| Crystal | Symmetry | Case | Theory | Calculated band-gap energy [eV] | measured |
|---|---|---|---|---|---|
| KLiAu2S2 | Amm2 | - | HSE | 2.80 | - |
| Cs₃LaLu₂S₆ | C2/m | - | GGA-PBEsol | 2.04 | - |
| ZrPdTe₄ | C2/m | - | LAK | 0.00 | - |
| PtSn₄ | Ccce | - | PW91 | 0.00 | band gap 0 eV (orthorhombic PtSn4 type, metallic, no gap) |
| MgAg2 | Immm | (001) surface, 8.8 Å film | GGA-PBE | 0.00 | - |
| ordered SnSe₀.₅Te₀.₅ | P2₁/m | - | rev-vdW-DF2 | 0.32 | - |
| 3C-SiC | F-43m | (110) surface, 13.9-Å-thick slab passivated with hydrogen | HSE06@PBE | 2.60 | bulk SiC (cubic 3C zincblende, F-43m): band gap 2.4 eV |
| 1T-SnSe₂ | P-3m1 | sheet, thickness of 5 layers | PBE+D3(BJ) | 0.52 | bulk SnSe2 (CdI2 type, P-3m1): band gap 1.03 eV (single crystal, 77 K, indirect, forbidden transitions, phonon energy ignored, optical absorption edge) |
| rock-salt PbTe | Fm-3m | (110) surface, 11.6 Å film | PBE0@PBE | 1.30 | bulk PbTe (Fm-3m): band gap 0.29 eV (powder, diffuse reflectance) |
| Sr₂Pb₃ | P4/mbm | (100) surface, 16.9 Å thick layer | GGA-PBEsol | 0.00 | - |
| ThS₃ | P2₁/m | - | HSEsol | 2.76 | - |
| tetragonal WO3 | P4/ncc | - | HSE06@PBE | 2.72 | WO3 (P21/c): band gap 2.7 eV (indirect) |